| Crystal | Symmetry | Case | Theory | Remark | Result | experiment |
|---|---|---|---|---|---|---|
| In2Ga3P2Sb3 | Cm, no. 8 | cadmium-for-indium substitution (next to 2 P and 2 Sb), 1 in 6 | PBEsol | - | theoretical HOMO-LUMO gap 0.000 eV | - |
| PbVAsO6 | P312, no. 149 | - | r2SCAN | - | hole conductivity effective mass (directional harmonic mean) 0.605 m₀ | - |
| Ti4Fe2As3 | - | (010) film, about 11 Å thick ({10-10} on the underlying hexagonal axes) | optPBE-vdW | - | work function Φ 4.12 eV | - |
| HgAsP | R3m, no. 160 | (11-20)-oriented surface, 3.5 Å film | HISS+SOC | - | work function Φ 4.45 eV | - |
| Sc2Ni3Zn | P63/mmc, no. 194 | titanium-for-scandium substitution, 1 in 12 | HSE06 | - | DOS near EF (about ±0.4 eV) 0.490 states/eV per atom | - |
| NiSi2P3 | Imm2, no. 44 | (1 0 0)-oriented surface, 3.5 Å film | WC | - | theoretical bandgap 0.00 eV | - |
| Ti8Zn | I4/mmm, no. 139 | (1 0 0)-oriented surface, 8.6 Å film | PBEsol | - | surface energy per unit area 2.21 J/m2 | - |
| Ni5Cu2Au2 | Immm, no. 71 | - | PBEsol+DMFT | - | largest long-lived d-shell local moment in the paramagnetic state 0.340 μB; largest instantaneous d-shell moment m_inst 1.019 μB; quasiparticle mass enhancement factor m*/mb 2.381 | - |
| Ga3FeN4 | P-43m, no. 215 | - | AM05 | not the ground state; doubtful: it includes the strain energy of another functional's geometry | formation energy per atom -0.23 eV per atom | - |
| PbSnSSe | Cm, no. 8 | - | r²SCAN+rVV10 | - | theoretical largest eigenvalue gap in the neighborhood of the Fermi level 1.039 eV; theoretical HOMO-LUMO gap 1.039 eV | - |
| Sr3PdGa3 | P-1, no. 2 | neutral vacancy on the gallium sublattice (next to 2 Ga), 28-atom cell, from the pure elements | HSE06 | doubtful: it includes the strain energy of another functional's geometry | formation energy E_f 1.05 eV | - |
| Sc4FeBi | C2/c | (001) surface, 5.2 Å film | mBEEF | - | work function Φ 3.21 eV | - |
| nickel(IV) oxide (NiO2) | P63mc, no. 186 | 2D form, 4 layers | LDA | - | ionization energy 8.16 eV | - |
| diiron trioxide (Fe2O3) | - | thin (100)-oriented layer, about 10 Å thick, with Al for the outermost Fe | HSE06 | - | maximum local spin moment 0.965 μB | - |
| Cs2K2Zn4Sb3P | Cm, no. 8 | - | r2SCAN | - | V/N 32.0 A^3/atom | - |
| MgTi2Ir2Co2Al | P-4m2, no. 115 | neutral cobalt-on-magnesium antisite defect, 32-atom cell, from the pure elements | PBEsol | - | formation energy E_f 1.13 eV | - |
| Mo3Ni | Pm-3n, no. 223 | palladium-for-nickel substitution, 1 in 8 | SevenNet-l3i5 (machine-learned potential) | - | energy of substitution 0.64 eV | - |
| CoNi7Si2Ge2 | Pm, no. 6 | aluminum-for-silicon substitution (next to 10 Ni), 1 in 4 | TM | - | DOS near EF (about ±0.4 eV) 0.493 states/eV per atom | - |
| Nb5Ga2Sb | I4/mcm, no. 140 | neutral niobium self-interstitial, 32-atom cell | r2SCAN | - | DOS near EF (about ±0.4 eV) 0.443 states/eV per atom | - |
| In5GaAs3Sb3 | Cm, no. 8 | neutral arsenic-on-indium antisite defect (site 2 of 5), 36-atom cell | HSE06 | - | theoretical HOMO-LUMO gap 0.000 eV | - |
| Ta4Pt | I4/m, no. 87 | neutral vacancy on the platinum sublattice, 25-atom cell, Ta-rich | PBEsol | - | formation energy E_f 2.66 eV | - |
| LaIrZn | - | thin (11-20)-oriented layer, about 11 Å thick | r2SCAN | - | work function Φ 3.39 eV | - |
| MgIn3Sn2 | Cmmm, no. 65 | (0 1 0)-oriented surface, 21.4 Å film | HISS | doubtful | DOS near EF (about ±0.2 eV) 0.350 states/eV per atom | - |
| Ba4Ru4AsP3 | I4mm, no. 107 | - | r2SCAN | - | V/N 27.9 A^3/atom | - |
| Hf2SnS2Se4 | P3m1, no. 156 | phosphorus-for-selenium substitution (site 2 of 4), 1 in 16 | r²SCAN+D3(BJ) | - | a-axis length 3.726 Å; c 18.18 Å; average of the 3 shortest interatomic distances from the doping site 2.539 Å; relative change in mean atomic volume -1.143 % | - |
| Ge4Sn3Si3C6 | Cm | - | PBEsol+D3(BJ) | - | DOS near EF (about ±0.4 eV) 0.108 states/eV per atom | - |
| ordered PbS0.5Se0.5 | P4/mmm, no. 123 | neutral selenium-on-sulfur antisite defect, 32-atom cell, from the pure elements | PBEsol | - | formation energy E_f 0.00 eV | - |
| Te3SeO8 | C2, no. 5 | - | r2SCAN | - | V/N 14.7 A^3/atom | Te3SeO8 (P-1): volume = 14.64 Å³/atom (diffraction) |
| YScIrZn | - | thin (110)-oriented layer, about 10 Å thick, with Hf for the outermost Sc | optB88-vdW | - | work function Φ 2.99 eV | - |
| Y3RhPd2InSn2 | Amm2, no. 38 | (0 1 0)-oriented surface, 19.9 Å film | vdW-DF-cx | doubtful: it includes the strain energy of another functional's geometry | surface energy per unit area 1.56 J/m2 | - |
| Hf2Ti5N7 | R-3m, no. 166 | phosphorus-for-nitrogen substitution (site 4 of 4), 14.3% P | SCAN+rVV10 | - | DOS near EF (about ±0.4 eV) 0.418 states/eV per atom | - |
| Mg2PdAu4Zn | P4/mmm | In substituting for Au, 1 in 16 | PBEsol | - | energy of substitution 0.32 eV | - |